First-principles data

DFT-LDA gives Sr2RuTiO6 [P4/mmm] (+0.8% biaxial strain in the (001) plane) a density of states within about 0.2 eV of the Fermi level of 0.410 states/eV per atom and a spin polarisation near the Fermi level of 3.82 %.
vdW-DF-cx gives C15 CaAl2 [#227] (under an applied pressure of 1.5 GPa) a volume of 20.6 Å³ per atom. Experiment gives CaAl2 (Fd-3m) at ambient pressure a volume of 21.49 Å³/atom (diffraction).
RPBE predicts that fcc Au has an elastic constant C44 of 22.04 GPa, a Poisson's ratio (Hill average) of 0.438, a longitudinal speed of sound in a polycrystal of 2.838 km/s, a transverse speed of sound in a polycrystal of 0.944 km/s and an elastic Debye temperature of 120.9 K. In the lab, it shows a C44 of 42 GPa (fcc), a Poisson's ratio of 0.42 (fcc, as drawn), a longitudinal speed of sound of 3.24 km/s (approximate), a transverse speed of sound of 1190 m/s (fcc) and a Debye temperature of 165 K (compiled low-temperature limit).
PW91 predicts that InGaN2 [#156] has an energy of formation of -0.11 eV per atom.
DFT (PBE) predicts that Pt2Ni2GeSi3 [#6] (+3.6% [001] uniaxial strain) has a volume of 14.3 Å³ per atom.
DFT (PBE) gives Sr2TiMnO6 [Fm-3m] a largest spin moment on one atom of 2.558 μB.
DFT (r2SCAN) gives Sc3Si2N3O4 [#119] (under an applied pressure of 5 GPa) a volume of 9.3 Å³ per atom.
DFT (PBE) predicts that In4AsPSb2 [#6] (+2% [100] uniaxial strain) has a longest distance from In to its first shell of neighbours of 2.881 Å and a mean transverse strain of -0.666 %.